First-principles data

1. MoHfO5 (Pm, no. 6), ε_[100] = +1.5%, uniaxial: PBE0@PBE calculated Eg^dir 3.503 eV
2. Ag2HgO2 (I4/mmm): MACE-MPA-0 (machine-learned potential) minimum optical phonon frequency ω_min at the Γ point (imaginary modes negative) 40.19 1/cm
3. Ga4S3Te3 (Immm, no. 71), at 1 GPa: DFT-LDA N(E) within ~0.2 eV of EF 0.387 states/eV per atom
4. ReW2S6O3 (Cmmm, no. 65): DFT (PBEsol) N(E) within ~0.4 eV of EF 0.369 states/eV per atom
5. Si7Ge (P-43m, no. 215): DFT (PBE) calculated Eg^dir 0.420 eV
6. L12 Pd3Fe (Pm-3m), +1.2% biaxial strain in the (001) plane: DFT (PBEsol) volume per atom 14.1 Å3/atom
7. Mo (Im-3m): DFT (PBE) N(E) within ~0.2 eV of EF 0.639 states/eV per atom, average Fermi velocity 7.756 10⁵ m/s, isotropic shear modulus μ (Hill approximation) 120.9 GPa, Young's modulus E in the Hill approximation 313.6 GPa, single-crystal elastic constant C11 458.7 GPa, single-crystal elastic constant C12 156.5 GPa [measured: shear modulus 116 GPa (bcc), Young's modulus 317 GPa (bcc, 294 K), C11 464.8 GPa (298 K, ultrasonic pulse superposition), C12 173 GPa (bcc)]
8. Rb2MnHgF6 (Fm-3m): vdW-DF-cx net spin moment 0.49 μ_B/atom
9. orthorhombic Ti2La2O7 (Cmc21, no. 36), (001) in-plane biaxial strain of -1.5%: DFT (PBE) length of lattice vector a 3.844 Å, b-axis length 25.45 Å, c 5.801 Å, volumetric mass density 5.683 g/cc, average nearest-neighbour interatomic distance 1.970 Å, shortest center-to-vertex distance in the La coordination polyhedron 2.387 Å [measured: unstrained Ti2La2O7 (P21): density 5.6 g/cm³]
10. CdZn2SeTe2 (Cm): MACE-MPA-0 (machine-learned potential) volume per atom 29.7 Å3/atom
11. Zn4CdS5 (P3m1, no. 156), (0001) in-plane biaxial strain of +1%: DFT (PBEsol) calculated Eg^dir 1.454 eV [measured: Zn4CdS5 (alloy, F-43m): band gap 3.25 eV (film, 190 nm, optical absorption)]
12. HfSiTe, sheet: MS2 work function φ 4.78 eV
13. AlFe2Mn (R-3m, no. 166), (11-20) in-plane biaxial strain of -2%: DFT-LDA volume per atom 10.3 Å3/atom
14. SnGe2TeS2Se3, sheet: DFT (PBEsol) (remark: doubtful) work function φ 5.52 eV
15. Zn3SeTe2 (P3m1): DFT (PBEsol) minimum optical phonon frequency ω_min at the Γ point (imaginary modes negative) 27.45 1/cm
16. ZnPbCs2Br6 (Pmm2, no. 25): SevenNet-l3i5 (machine-learned potential) ΔHf -1.35 eV atom⁻¹